Calculations on MnOs₆Ga (P6̄m2) (on the lattice of MnNi6Ga) with optB88-vdW yield an electronic DOS in a window of about ±0.2 eV centered on the Fermi energy of 0.818 states/eV per atom. With r2SCAN+D3(BJ), we obtain for SnS₂ (R3̄m) (+1.5% biaxial strain in the (10-10) plane) a ΔE vs. the undeformed cell of 2.433 meV atom⁻¹ and an average in-plane stress (tensile positive) of 1.169 GPa. Calculations on Ta₈W (I4/mmm) with DFT (PBEsol) yield an electronic DOS in a window of about ±0.2 eV centered on the Fermi energy of 1.189 states/eV per atom. With DFT (PBEsol), we obtain for In4PAsSb2 (C2) a configurational energy (P4̄m2 ordering taken as zero) of -5.493 meV atom⁻¹. Calculations on Y₄PtGa₃ (Imm2) with HSE06 hybrid DFT yield a computed band gap of 0.00 eV. Calculations on SnO₂ (P6₃/mmc) with rigid-ion Morse (force field) yield a cell volume per atom of 29.0 Å3/atom. In the lab, SnO2 (P42/mnm) shows a volume of 11.92 Å³/atom (diffraction). Calculations on CsKTeSe (P3m1) (on the lattice of CsRbTeSe) with MS1 yield a computed band gap of 1.20 eV. Calculations on Hf₃GeO (Cmcm) (+2.4% uniaxial strain along [100]) with r2SCAN meta-GGA yield a lattice parameter a of 3.550 angstrom, a b-axis lattice constant of 10.86 angstrom, a lattice constant c of 8.371 angstrom, a ρ of 12.85 g cm⁻³, an average nearest-neighbor distance of 2.362 angstrom and a shortest Ge–neighbor distance in the first coordination shell of 2.708 angstrom.